Calculated properties

[HSE06@PBE] perovskite BaZrS3(100), 7.1 Å film: calculated smallest direct gap = 2.769 eV [lab value: bulk BaZrS3 (Pnma): band gap 1.92 eV (single crystal, 295 K, band-to-band photoluminescence)]
[DFT (r2SCAN)] β-Sn in I4_1/amd, tetragonal: average DOS within approximately ±0.4 eV of the Fermi level = 0.429 states/eV per atom
[DFT (LDA)] IrSbS in Pmn2_1, orthorhombic (remark: doubtful): m_e* = 0.49 m0
[DFT (r2SCAN)] Zr3SnO8 in I-42m, tetragonal (remark: doubtful: the cell and its end members may not have kept one structure): ΔE_mix vs. P42/nmc ZrO2 and P42/nmc SnO2 = -10.97 meV per atom
[DFT-PBEsol] ReWMo2P4As4 in P1, triclinic: average DOS within approximately ±0.4 eV of the Fermi level = 0.268 states/eV per atom, ΔE_mix vs. Cm WMoP2As2 and Cm ReMoP2As2 = -1.710 meV per atom
[MS2] ordered Al0.75Ga0.25N in Pm-3m, cubic: ΔE_mix vs. Fm-3m AlN and Fm-3m GaN = 34.46 meV per atom
[DFT-PBE] Co2NiSi6(100) in Immm, orthorhombic, 5.7 Å film: surface energy σ = 1.6 J/m²
[DFT-PBEsol] TiRuNiAl(110) in P4mm, tetragonal, 8.6 Å film: surface energy σ = 2.1 J/m²
[SCAN] Ga2AlN2As in P3m1, Mg substituting for Al, 1 in 4: average DOS within approximately ±0.4 eV of the Fermi level = 0.083 states/eV per atom
[DFT (LDA)] AlIn3N4 in P-43m, Fe substituting for Al, 1 in 4 (remark: doubtful: it includes the strain energy of another functional's geometry): energy of substitution = 3.8 eV
[r2SCAN+rVV10] L10 PdPt(101), 11.4 Å film: average DOS within approximately ±0.2 eV of the Fermi level = 1.895 states/eV per atom
[SevenNet-0 (machine-learned potential)] ZrTiCoSi2 in I-4m2, neutral Co-on-Si antisite, 25-atom cell, from the pure elements: energy of formation = 0.7 eV
[DFT-PBE] ordered Cs0.5Rb0.5H(11-20) in R-3m, rhombohedral, 4.4 Å film: ionisation energy = 3.2 eV
[DFT (r2SCAN)] BaAgAs in P6_3/mmc, hexagonal, V(Ba)^{0}, 24-atom cell: average outward displacement of the defect's nearest neighbors = -0.028 angstrom, largest displacement magnitude among host-lattice atoms = 0.116 angstrom
[DFT-PBEsol] InAlO3 in R3c, rhombohedral: static dielectric constant = 13
[PBE+U] LaFeO3 in R-3c, rhombohedral: average DOS within approximately ±0.4 eV of the Fermi level = 0.057 states/eV per atom, spin polarization ratio near the Fermi energy = -5.03 %, largest single-site spin moment (m_max) = 4.220 μB [lab value: LaFeO3 (Pnma): ordered moment 4.65 μB (for Fe, 43 K, neutron powder diffraction)]
[DFT (LDA)] HfZrP2I2 in Pm, monoclinic: ΔE_mix vs. P3m1 ZrPI and P3m1 HfPI = 0.182 meV per atom
[DFT-PBE] cubic Laves phase ZrFe2, V(Fe)^{0}, 24-atom cell (remark: doubtful): total spin moment per cell = 19.47 μB
[DFT-PBEsol] Ti, (0001) film, about 9 Å thick, with Ag for the outermost Ti: calculated bandgap = 0.0 eV
[DFT-PBE] Ti2NP in R-3m: volume per atom = 12 Å³/atom
[DFT-PBE] Ag4WO4 in I4/mmm, (001) surface, 7.3 Å film (remark: doubtful: it includes the strain energy of another functional's geometry): surface energy σ = 0.3 J/m²
[PET-OMAD-S (machine-learned potential)] YPbPSe in P4/mmm: formation energy = -1.0 eV atom⁻¹
[PET-OMAD-S (machine-learned potential)] ordered Al0.5In0.5N in Cm, monoclinic, P(N) (site 3 of 4), 1 in 16: energy of substitution = 2.2 eV
[rSCAN] AlGa3As3Sb in Pmm2, orthorhombic (remark: doubtful): m_e* = 0.15 m0
[DFT-PBE] SnGe2C3 in Imm2, (010) surface, 20.0 Å film, hydrogen-capped: ionisation energy = 4.2 eV
[PBE+D3] Al2AsPO8 in I-4, tetragonal: ΔE_mix vs. I-4 AlAsO4 and I-4 AlPO4 = 1.557 meV per atom
[PBE+D3(BJ)] WSSe in Cm, monoclinic, sheet, 1 layer: formation energy = -0.7 eV atom⁻¹
[DFT-PBE] SnSi5C2 in Cm, (010) surface, 7.1 Å film: WF = 4.7 eV
[DFT-PBE] ordered Ga0.8Al0.2Sb in Imm2, orthorhombic: Hill-averaged shear modulus G_H = 28.77 GPa, E_Hill = 71.27 GPa, Poisson's ratio (Voigt–Reuss–Hill average) = 0.239, Vickers hardness (empirical model) = 4.344 GPa, v_L (polycrystal) = 4.073 km s⁻¹, polycrystalline transverse sound velocity = 2.386 km s⁻¹
[DFT-PBEsol] MoFe(010) in Cmme, orthorhombic, 8.3 Å film: net spin moment = 1.1 μB/atom
[DFT-PBE] HfTa2NbO8(010) in Imm2, orthorhombic, 3.5 Å film: mean nearest-neighbor separation = 1.960 angstrom, slab thickness between the outermost nuclei = 2.520 angstrom, minimum nearest-neighbour distance = 1.922 angstrom
[r2SCAN+D4] PbFCl-type BiOBr, H(i)^{0}, 24-atom cell, from the pure elements (remark: doubtful: it includes the strain energy of another functional's geometry): energy of formation = 1.9 eV